DFT-PBEsol gives MnFeGe (#194) a N(E) within ~0.2 eV of E_F of 0.746 states/eV per atom, a degree of spin polarisation around E_F of 0.34 % and a largest local magnetic moment (spin contribution) of 2.203 μB.
DFT-PBEsol predicts that VPtSi (F-43m) has a N(E) within ~0.2 eV of E_F of 0.837 states/eV per atom, a ⟨v_F⟩ of 1.635 10⁵ m/s, a degree of spin polarisation around E_F of 94.74 % and a largest local magnetic moment (spin contribution) of 0.976 μB.
PBE+D4 predicts that Ba2Cu2PSb (#187) (+1% (0001) biaxial strain) has a N(E) within ~0.2 eV of E_F of 0.191 states/eV per atom.
LAK gives theta-TaN (P-6m2) a N(E) within ~0.2 eV of E_F of 0.024 states/eV per atom.
revPBE gives W4MoN5 (#187) a N(E) within ~0.2 eV of E_F of 0.586 states/eV per atom.
DFT-PBEsol gives SnGe7 (#8) (+2% (001) biaxial strain) a N(E) within ~0.2 eV of E_F of 0.047 states/eV per atom, a strain-induced change in total energy of 6.815 meV/atom and an average of the two in-plane principal stresses (tension taken as positive) of 2.317 GPa.
DFT-PBE gives L10 CoPt a N(E) within ~0.2 eV of E_F of 1.154 states/eV per atom, a ⟨v_F⟩ of 3.750 10⁵ m/s, a degree of spin polarisation around E_F of -65.55 %, a largest local magnetic moment (spin contribution) of 1.941 μB and an energy per atom referenced to the CuPt-type structure of -57.32 meV/atom. Experimentally, CoPt (P4/mmm) has an ordered moment of 1.7 μB (for Co, on a powder).
BLYP gives HfNiSi2 (#51) (at 12 gigapascals) a N(E) within ~0.2 eV of E_F of 0.485 states/eV per atom.